crystal & symmetry & method & result & measured \\
\hline
orthorhombic Rb$_2$Te$_3$ & Pnma & HSE & calculated E$_g$^dir 1.62 eV & - \\
CaGa2Te4 & Cccm & HSE & calculated E$_g$^dir 1.22 eV & - \\
hafnon (HfSiO$_4$) & - & r2SCAN0 & calculated E$_g$^dir 8.88 eV; crystallographic density D$_x$ 7.04 g cm⁻³; energy above the lowest-energy combination of other phases -44 meV per atom & density 7 g/cm³ (hafnon, zircon type) \\
Ba3Si2As4 & C2/c & HSE & calculated E$_g$^dir 1.45 eV; calculated E$_{gap}$ with SO coupling 1.35 eV & - \\
monoclinic BaBF$_5$ & P2$_1$/m & HSE & calculated E$_g$^dir 10.02 eV; calculated E$_{gap}$ with SO coupling 9.96 eV & - \\
orthorhombic InNaK$_2$P$_2$ & Ibam & HSE & calculated E$_g$^dir 1.81 eV; calculated E$_{gap}$ with SO coupling 1.80 eV; crystallographic density D$_x$ 2.80 g cm⁻³; energy above the lowest-energy combination of other phases -48 meV per atom & InNaK2P2 (phase not stated): density 2.813 g/cm³ (orthorhombic, X-ray density) \\
rhombohedral ZrCaN$_2$ & R-3m & HSE & calculated E$_g$^dir 2.13 eV & - \\
hexagonal Mo$_2$Cs$_3$O$_7$Br & P6$_3$/mmc & HSE & calculated E$_g$^dir 4.18 eV; calculated E$_{gap}$ with SO coupling 4.05 eV & - \\
tetragonal In$_2$GeTe & I-42d & HSEsol & calculated E$_g$^dir 0.49 eV; calculated E$_{gap}$ with SO coupling 0.29 eV; crystallographic density D$_x$ 5.64 g cm⁻³; energy above the lowest-energy combination of other phases 15 meV per atom & - \\
Ba3Sc2O6 & I4/mmm & HSE & calculated E$_g$^dir 3.43 eV; crystallographic density D$_x$ 5.41 g cm⁻³; energy above the lowest-energy combination of other phases -12 meV per atom & - \\
monoclinic GaIn$_7$O$_{12}$ & C2/c & HSE & calculated E$_g$^dir 2.72 eV; crystallographic density D$_x$ 7.01 g cm⁻³; energy above the lowest-energy combination of other phases 22 meV per atom & - \\
orthorhombic TiHf$_2$O$_6$ & Pbcn & HSE & calculated E$_g$^dir 5.14 eV; calculated E$_{gap}$ with SO coupling 5.13 eV & - \\
SrGa2B2O7 & Cmcm & r2SCANh & calculated E$_g$^dir 5.91 eV; calculated E$_{gap}$ with SO coupling 5.82 eV; crystallographic density D$_x$ 4.31 g cm⁻³; energy above the lowest-energy combination of other phases 8 meV per atom & - \\
InAsSe & Pbam & HSE & calculated E$_g$^dir 1.39 eV; calculated E$_{gap}$ with SO coupling 1.23 eV & - \\
rhombohedral Cr$_2$Ra$_3$S$_6$ & R-3c & HSE & calculated E$_g$^dir 2.19 eV & - \\
La2MgTiO6 & P21/c & r2SCAN+U & calculated E$_g$^dir 3.80 eV & - \\
OsSn & P213 & HSE & calculated E$_g$^dir 0.67 eV & - \\
La2MgGeO6 & R-3 & HSE & calculated E$_g$^dir 6.11 eV; calculated E$_{gap}$ with SO coupling 5.98 eV & - \\
monoclinic Ga$_2$Cu$_2$SeS$_3$ & C2 & HSE & calculated E$_g$^dir 1.93 eV & CuGaS1.5Se0.5 (alloy, I-42d): optical gap 2.14 eV (absorption) \\
hexagonal Al$_4$Te$_3$S & P6$_3$mc & r2SCAN+rVV10 & calculated E$_g$^dir 1.50 eV & - \\
Aurivillius-phase Ta$_2$Bi$_2$CaO$_9$ & Cmc2$_1$ & HSE & calculated E$_g$^dir 4.22 eV; crystallographic density D$_x$ 8.46 g cm⁻³; energy above the lowest-energy combination of other phases -19 meV per atom & - \\
tetragonal BaSiO$_3$ & I4$_1$/a & HSE & calculated E$_g$^dir 4.19 eV; crystallographic density D$_x$ 5.10 g cm⁻³; energy above the lowest-energy combination of other phases 361 meV per atom & BaSiO3 (orthorhombic, P212121): density 4.399 g/cm³ (298 K) \\
orthorhombic GaLaBaO$_4$ & Cmc2$_1$ & HSE & calculated E$_g$^dir 4.54 eV; calculated E$_{gap}$ with SO coupling 4.54 eV; crystallographic density D$_x$ 6.72 g cm⁻³; energy above the lowest-energy combination of other phases 90 meV per atom & - \\
hexagonal Sr$_3$Ba$_3$As$_2$N$_2$ & P6$_3$/mmc & HSE & calculated E$_g$^dir 1.48 eV & - \\
rhombohedral YScB$_2$O$_6$ & R-3 & HSE & calculated E$_g$^dir 6.60 eV; calculated E$_{gap}$ with SO coupling 6.60 eV; crystallographic density D$_x$ 3.83 g cm⁻³; energy above the lowest-energy combination of other phases 13 meV per atom & - \\
LaWBO6 & P21 & HSE & calculated E$_g$^dir 5.79 eV; calculated E$_{gap}$ with SO coupling 5.43 eV & - \\
orthorhombic TaGaO$_4$ & Pnc2 & HSE & calculated E$_g$^dir 5.28 eV; calculated E$_{gap}$ with SO coupling 5.10 eV; crystallographic density D$_x$ 8.20 g cm⁻³; energy above the lowest-energy combination of other phases 36 meV per atom & TaGaO4 (P2/c): band gap 4.61 eV (powder, diffuse reflectance) \\
Sr4CaO5 & I4/m & HSE & calculated E$_g$^dir 4.98 eV; calculated E$_{gap}$ with SO coupling 4.86 eV & - \\
tetragonal InZn$_2$NaTe$_4$ & I-42m & HSEsol & calculated E$_g$^dir 1.85 eV; calculated E$_{gap}$ with SO coupling 1.54 eV; crystallographic density D$_x$ 5.04 g cm⁻³; energy above the lowest-energy combination of other phases 53 meV per atom & - \\
hexagonal La2O2S & P-3m1 & HSE & calculated E$_g$^dir 4.42 eV; crystallographic density D$_x$ 5.77 g cm⁻³; energy above the lowest-energy combination of other phases -117 meV per atom & density 5.77 g/cm³ \\
Rb2Te2 & P-62m & r2SCAN+D3 & calculated E$_g$^dir 1.24 eV & - \\
monoclinic CuBiO$_2$ & P2$_1$/m & HSE & calculated E$_g$^dir 2.17 eV & - \\